With DFT (PBEsol), we obtain for HfNF in F-43m an electron effective mass of 1.07 m_e.
Calculations on VWCN in Pmm2 (constrained to the TaWCN lattice) with DFT (PBE) yield a D(E) averaged from about 0.2 eV below to about 0.2 eV above EF of 0.160 states/eV per atom and a ⟨vF⟩ of 2.841 10⁵ m/s.
When PbCl2 (orthorhombic, Pnma) is measured, the band gap is 4.86 eV (5 K, from n=1 and n=2 excitons, assumed hydrogenic, exciton series). Calculations on PbCl2 in P63mc with GW (G₀W₀@PBEsol) yield a calculated energy gap of 4.2 eV.
Calculations on ordered Ga0.25Al0.75As in Amm2 (+1.2% equibiaxial strain in (100)) with PET-MAD-S 1.6 (machine-learned potential) (remark: without LO-TO splitting) yield a highest optical phonon frequency at Γ of 373 cm-1.
Calculations on LiBaLaTeO6 in F-43m with mBJ yield a calculated energy gap of 3.2 eV.
With DFT (PBE), we obtain for HfSiN2 in P4/mmm a B0 of 199 GPa.
Calculations on Sc3Ga2N5 in Immm with hybrid DFT (HSE06) yield a calculated energy gap of 2.1 eV.
Calculations on cubic Cs2ZrI6 (+0.8% equibiaxial strain in (001)) with PET-OMAD-S (machine-learned potential) yield a strain-induced change in total energy of 0.269 meV atom⁻¹ and a half-trace of the in-plane stress tensor (compression negative) of 0.123 GPa.
With DFT (PBE), we obtain for Pb2SeS in P4/mmm (+1.6% uniaxial strain along [001]) an a of 4.319 angstrom, a cell parameter along the c axis of 6.212 angstrom, a crystallographic density Dx of 7.529 g/cc, an average nearest-neighbour interatomic distance of 3.054 angstrom, a shortest center-to-vertex distance in the S coordination polyhedron of 3.054 angstrom and a longest S–neighbour distance in the first coordination sphere of 3.106 angstrom.
Calculations on GaAl2N3 in P-3m1 with PBE+D3(BJ) yield a cell volume per atom of 10 Å³ per atom.
With PET-MAD-S 1.6+D3(BJ) (machine-learned potential), we obtain for PbHgS2 in R3m (at 1.5 GPa) a cell volume per atom of 23 Å³ per atom.
With DFT (PBEsol), we obtain for MnTi2SnO6 in R3 a calculated energy gap of 1.1 eV.
With DFT (PBE), we obtain for AuAg3 in Cmmm a cell volume per atom of 18 Å³ per atom.
Measurements on AgIn2 (I4/mcm) find a volume of 22.17 Å³/atom (diffraction). With DFT (PBEsol), we obtain for AgIn2 in C2/m a cell volume per atom of 22 Å³ per atom.
Calculations on CdBi5 in P-62m (at a pressure of 6 GPa) with optB88-vdW (remark: doubtful) yield a D(E) averaged from about 0.2 eV below to about 0.2 eV above EF of 0.553 states/eV per atom.
Calculations on 2H-WTe2 in P63/mmc with vdW-DF-C09 yield a cell volume per atom of 25 Å³ per atom.
Calculations on TaW3Si8 in I4/mmm (uniaxially strained by +2% along [001]) with DFT (PBE) yield a D(E) averaged from about 0.4 eV below to about 0.4 eV above EF of 0.238 states/eV per atom, a strain-induced change in total energy of 7.327 meV atom⁻¹ and a longitudinal stress in uniaxial tension (+) or compression (−) of 8.331 GPa.
Calculations on orthorhombic GeSe (-2.4% equibiaxial strain in (100)) with DFT (LDA) yield a strain-induced change in total energy of 9.957 meV atom⁻¹ and a half-trace of the in-plane stress tensor (compression negative) of -3.111 GPa.
With DFT (LDA), we obtain for TaW2MoS8 in P-6m2 (+0.5% biaxial strain in the (0001) plane) a D(E) averaged from about 0.4 eV below to about 0.4 eV above EF of 0.176 states/eV per atom.
With DFT (r2SCAN), we obtain for Zr2CN in P4/mmm a cell volume per atom of 13 Å³ per atom.
Calculations on ordered Sn0.5Ge0.5O2 in P-421m (applied [001]–[110] shear of +3%) with DFT (PBEsol) yield a hole effective mass (harmonic mean over directions) of 1.415 m_e, a strain-induced change in total energy of 3.202 meV atom⁻¹ and a τ of 3.158 GPa.
Calculations on NiHI in P63/mmc (-1.5% uniaxial strain along [0001]) with DFT (PBE) (remark: doubtful) yield a D(E) averaged from about 0.2 eV below to about 0.2 eV above EF of 0.468 states/eV per atom.
With r2SCAN+rVV10, we obtain for h-BN (uniaxially strained by +1.5% along [1-100]) an electron effective mass of 0.54 m_e.
Calculations on Li2MnF6 in P-3m1 with HSE03 yield a magnetic moment of 0.3 μB/atom.